Simulation summary

tetragonal perovskite TiPbO3, -3.6% uniaxial strain parallel to [100] | SevenNet-0 (machine-learned potential) | volume 14.3 Å3/atom [experiment: unstrained TiPbO3 (P4mm): volume 12.66 Å³/atom (90 K, diffraction)]